Calculated properties

formula & space group & case & expt. & theory & result \\
\hline
LaGaGeI & R-3m & temperature: 300 & - & r2SCAN+D4 & lattice thermal conductivity along the most conductive direction at room temperature (dispersion-corrected r2SCAN) 6.2 W/(m·K); lowest directional κ$_{L}$ at room temperature (r2SCAN, phonon BTE) 0.72 W/(m·K); lattice thermal conductivity anisotropy κ$_{max}$/κ$_{min}$ at room temperature (dispersion-corrected r2SCAN) 8.6; directionally averaged lattice thermal conductivity κ$_{l}$ at room temperature for a monoisotopic composition (Peierls–Boltzmann equation, r2SCAN) 4.42 W/(m·K); mean relative phonon linewidth at room temperature (dispersion-corrected r2SCAN) 1.2 %; off-diagonal fraction κ$_{OD}$/κ$_{L}$ at room temperature (BTE, r2SCAN) 2 % \\
Cs2SrSiO4 & P21/m & - & - & PBEsol & magnetic moment per atom 0.00 Bohr magnetons per atom \\
Mo$_{3}$Se$_{2}$S$_{4}$ & P-62m & - & - & r2SCAN+rVV10 & density 5.08 g cm⁻³; formation energy with respect to competing phases 26 meV/atom; cohesive energy E$_{c}$ 4.86 eV per atom \\
PbHBr & P4/nmm & - & - & HSE06 & calculated direct gap E$_{g}$^dir 2.59 eV \\
YRh3B2 & P6/mmm & - & - & r2SCAN & heat of formation -0.77 eV per atom \\
KScP2O7 & R3m & - & - & HSE06 & calculated energy gap 6.53 eV \\
ScAgCs$_{2}$Cl$_{6}$ & Fm-3m & - & - & r2SCAN+rVV10 & highest zone-centre vibrational wavenumber excluding the longitudinal-optical (LO) shift 306 cm⁻¹; frequency of the most intense Raman mode in the 120–400 cm⁻¹ range 306 cm⁻¹; Raman efficiency of the most intense line between 120 and 400 cm⁻¹ 233.5 10⁻⁹ per cm and steradian; total Raman scattering efficiency in the 120–400 cm⁻¹ range (excluding LO modes) 316.3 10⁻⁹ per cm and steradian; contribution of the strongest Raman mode between 120 and 400 cm⁻¹ to the total peak area above 50 cm⁻¹ (without longitudinal optical modes) 72 % \\
cadmium orthoborate & C2/m & - & Cd3(BO3)2 (Pnnm): volume = 11.70 Å³/atom (290 K, diffraction) & r2SCAN & volume 12.2 Å³/atom \\
MgZnSe2 & I-42d & - & - & r2SCAN+rVV10 & effective mass of the large electron polaron 0.193 m_e; phonon-renormalized hole mass (Fröhlich polaron) 1.199 m_e; Fröhlich α$_{e}$ 0.54; binding energy of the large electron polaron 19.5 meV; hole Fröhlich coupling constant α 1.28; binding energy of the large hole polaron 46.5 meV \\
Ta$_{3}$Rb$_{4}$SbO$_{12}$ & Pm & - & - & r2SCAN & heat of formation -2.54 eV per atom \\
K2B4O7 & P-1 & - & - & r2SCAN+rVV10 & magnetic moment per atom 0.00 Bohr magnetons per atom \\
TlPdZrLi & F-43m & - & - & r2SCAN & electronic part of the relative permittivity (ε$_{el}$) 21.22 \\
magnesium dithiocyanate & C2/m & - & - & DD-r2SCANH & calculated energy gap 6.61 eV \\
AlMoB MAB phase & - & - & - & PBEsol & magnetic moment per atom 0.00 Bohr magnetons per atom \\
Ti3O2S4 & C2/m & - & - & r2SCAN & heat of formation -2.07 eV per atom \\
SbAsS3 & C2 & - & - & r2SCAN+rVV10 & heat of formation -0.22 eV per atom \\